Calculated properties

compound  space group  case  functional  remark  result  measured
Ru4Zn3NiP4  #215  -  PBEsol  doubtful  average DOS within approximately ±0.4 eV of the Fermi level 0.533 states/eV per atom  -
CsLiZnSe2  #119  -  PBEsol  -  cell volume per atom 24.8 Å^3/atom  -
FeGa2Se4  #121  -  HSE06  -  magnetic moment per atom 0.00 μ_B/atom  -
In2S3  Pbcn  -  HSE06  -  cell volume per atom 21.4 Å^3/atom  In2S3 (R-3c): volume = 21.83 Å³/atom (diffraction)
Au2AgCu2Sn  #115  -  PET-OMat-S (machine-learned potential)  -  lowest zone-center optical phonon frequency (negative if imaginary) 51.79 1/cm  -
Se2Cl  #12  -  TM  doubtful: it includes the strain energy of another functional's geometry  ΔEf -0.16 eV per atom  -
CsRb3Ni2O4  #38  -  Hartree-Fock  -  largest local magnetic moment (spin contribution) 1.816 μB  -
SnGeSi8C2  #8  -  PBEsol  -  compression modulus 88 GPa  -
CaPbCdO2Cl2  #8  -  r2SCAN  -  cell volume per atom 20.8 Å^3/atom  -
LiSc2BiO6  #146  -  r2SCAN  -  static k value 16.1  -
NS2O  #2  at a pressure of 6 GPa  r²SCAN+D3(BJ)  -  lattice parameter a 3.645 Å; b-axis lattice constant 7.341 Å; c lattice constant 9.706 Å; density 2.695 g cm⁻³; average nearest-neighbour interatomic distance 1.531 Å; shortest center-to-vertex distance in the O coordination polyhedron 1.468 Å  -
Hf2ZrN  #71  -  r2SCAN  -  lattice parameter a 3.240 Å; b-axis lattice constant 4.609 Å; c lattice constant 9.466 Å; density 10.86 g cm⁻³; average nearest-neighbour interatomic distance 2.237 Å  -
CaMnF6  #148  uniaxial strain ∥ [0001]: -3%  PBEsol  -  largest local magnetic moment (spin contribution) 2.477 μB; E(ε) − E(0) 1.180 meV/atom; tension-positive uniaxial stress -0.741 GPa  -
Zr2CuP  #38  -  PBEsol  without LO-TO splitting  top zone-centre optical mode 353 1/cm  -
V2Fe  Fmmm  -  PET-OMat-S (machine-learned potential)  -  lowest zone-center optical phonon frequency (negative if imaginary) 150.0 1/cm  -
Sr2PtSe  #123  -  PBEsol  doubtful  static k value 16.8  -